crystal & symmetry & system & functional & remark & maximum zone-center phonon frequency (no LO-TO splitting) [cm-1] & observed \\
\hline
wurtzite ZnO & P63mc & - & DFT (PBEsol) & without LO-TO splitting & 532 & highest zone-centre phonon 552 cm⁻¹ (the silent B1 mode, at 10 K, by inelastic neutron scattering, on a single crystal) \\
ordered CoGe$_{0.25}$Si$_{0.75}$ & R3 & +1% [0001] uniaxial strain & GFN1-xTB (tight binding) & without LO-TO splitting & 411 & - \\
Ni3Ag3Sn2 & Pmm2 & - & PET-OMat-S (machine-learned potential) & without LO-TO splitting & 199 & - \\
TiCrC$_2$ & R$\bar{3}$m & -1.2% [0001] uniaxial strain & PET-OMat-S (machine-learned potential) & without LO-TO splitting & 692 & - \\
Suzuki phase Na$_6$CdCl$_8$ & - & - & DFT (PBEsol) & without LO-TO splitting & 217 & - \\
ordered YTa$_{0.5}$Nb$_{0.5}$O$_4$ & C2 & - & DFT (PBEsol) & without LO-TO splitting & 802 & - \\
Li2TaSbO6 & R3 & - & MACE-MPA-0 (machine-learned potential) & without LO-TO splitting & 805 & - \\
ordered MoSe$_{1.5}$Te$_{0.5}$ & P3m1 & (0001) in-plane biaxial strain of +2.4% & PBE+D3(BJ) & without LO-TO splitting & 335 & - \\
InGaAlP3 & P3m1 & - & DFT-LDA & without LO-TO splitting & 444 & - \\
Li$_3$Al$_2$NiO$_6$ & C2/m & - & PET-OMat-S (machine-learned potential) & without LO-TO splitting & 622 & - \\
Bi2Te3 & R-3m & +1.2% biaxial strain in the (0001) plane & GFN1-xTB (tight binding) & without LO-TO splitting & 172 & unstrained Bi2Te3 (tetradymite, R-3m): highest zone-centre phonon 134 cm⁻¹ (Raman spectroscopy) \\
Co$_7$FeNi$_8$ & Fmmm & - & MACE-MPA-0 (machine-learned potential) & without LO-TO splitting & 278 & - \\
B19′ NiTi & - & (010) in-plane biaxial strain of -3% & DFT (PBE) & without LO-TO splitting & 258 & - \\
ordered Ga$_{0.5}$Al$_{0.5}$P$_{0.5}$Sb$_{0.5}$ & R3m & (10$\bar{1}$0) in-plane biaxial strain of -3% & DFT (PBEsol) & without LO-TO splitting & 400 & - \\
LaLuSc$_2$O$_6$ & P$\bar{3}$m1 & - & SevenNet-0 (machine-learned potential) & without LO-TO splitting & 717 & - \\
2H-Ge & - & - & PET-OMat-S (machine-learned potential) & without LO-TO splitting & 276 & highest zone-centre phonon 299 cm⁻¹ (4-layer polytype, powder, Raman) \\
ordered Ba$_{0.5}$Sr$_{0.5}$TiO$_3$ & Amm2 & (001)-plane biaxial strain: +3%, cell clamped out of plane & DFT (PBEsol) & without LO-TO splitting & 626 & - \\
SnGeSi6 & P-42m & - & GFN1-xTB (tight binding) & without LO-TO splitting & 445 & - \\
In$_4$B$_3$P$_7$ & Cm & - & PET-OMat-S+D3(BJ) (machine-learned potential) & without LO-TO splitting & 704 & - \\
S & P3$_2$21 & - & r2SCAN meta-GGA & without LO-TO splitting & 492 & S (orthorhombic (rhombic), Fddd): highest zone-centre phonon 477 cm⁻¹ (100 K, Raman-active Ag internal mode, Raman scattering) \\
MoSeTe & P63mc & +1% biaxial strain in the (0001) plane, other dimensions held & PBE+D3(BJ) & without LO-TO splitting & 318 & - \\
ordered Hg$_{0.5}$Mg$_{0.5}$Se$_{0.5}$Te$_{0.5}$ & R3m & - & DFT (PBE) & doubtful; without LO-TO splitting & 223 & - \\
SnSi$_5$ & I$\bar{4}$m2 & - & r2SCAN meta-GGA & without LO-TO splitting & 483 & - \\
In2PAs & P-4m2 & +1% biaxial strain in the (110) plane & PET-OMAD-S (machine-learned potential) & without LO-TO splitting & 293 & - \\